First-principles data

[HSE06@PBE] B1 Ga1 P1 Sb1 in P3m1, +1.6% isotropic strain within the (10-10) plane: calculated direct band gap = 1.518 eV
[PW91] Ba3 Hf1 O9 Zr2 in P-3m1: hole conductivity effective mass (directional harmonic mean) = 1.225 m_0
[PBEsol] low cristobalite (SiO2), -2% axial strain in the [001] direction: strain averaged over the two transverse directions = -0.315 %
[PBE] C40 VSi2, -2.4% axial strain in the [11-20] direction: density of electronic states g(E) within roughly 0.2 eV on either side of the Fermi level = 0.592 states/eV per atom, total energy per atom referenced to zero strain = 8.912 meV/atom, stress along the uniaxial loading direction (positive for tension) = -9.337 GPa
[WC] Ga4 Ni1 Zn1 in C2/m, -2.25% isotropic strain within the (001) plane: density of electronic states g(E) within roughly 0.2 eV on either side of the Fermi level = 0.321 states/eV per atom
[PBEsol] Cu1 Zr1 in Cm, +1.2% isotropic strain within the (100) plane: density of electronic states g(E) within roughly 0.2 eV on either side of the Fermi level = 0.994 states/eV per atom, total energy per atom referenced to zero strain = 1.401 meV/atom, mean biaxial stress (tension positive) = 1.186 GPa
[PBE] EuRh2As2 in I4/mmm: net magnetic moment μ = 1.42 μ_B/atom
[PBEsol] TlAlSe2 in I4/mcm: unit-cell parameter a = 7.990 Å, unit-cell parameter c = 6.330 Å, mass density = 6.399 g/cc, mean distance to the closest neighbouring atom = 2.609 Å, d_min(Se–first shell) = 2.423 Å, largest Se–ligand distance in the first coordination shell = 2.423 Å [measured: a = 8.131, c = 6.325 Å]
[PBE] KLiBrI in R3m, at 1.5 GPa: mean atomic volume = 29.8 Å³ per atom
[PBE] Cu1 Nb2 in P4/mmm: mass density = 7.599 g/cc, mean distance to the closest neighbouring atom = 2.606 Å, unit-cell parameter a = 4.215 Å, unit-cell parameter c = 3.067 Å, average distance from the Nb site to its 4 nearest neighbors = 2.606 Å
[mBJ] HfZrTi2O8 in I-4, +1.2% biaxial strain in the (001) plane: calculated direct band gap = 4.122 eV
[PBEsol] Ca1 Ge1 Mg5 O2 Sn1 in Amm2: compression modulus = 72 GPa
[PET-OMat-S (machine-learned potential)] S1 Te1 Zn2 in P3m1 (remark: without LO-TO splitting): maximum zone-center phonon frequency (no LO-TO splitting) = 273 1/cm
[PBEsol] GeC3O8 in C2: static relative permittivity = 7.4
[GFN1-xTB (tight binding)] Co4GeSi3 in R3, -1% biaxial strain in the (10-10) plane: mean atomic volume = 11.5 Å³ per atom
[HSE06@PBE] As4 Br3 P3, nanosheet (remark: doubtful): electron affinity = 4.26 eV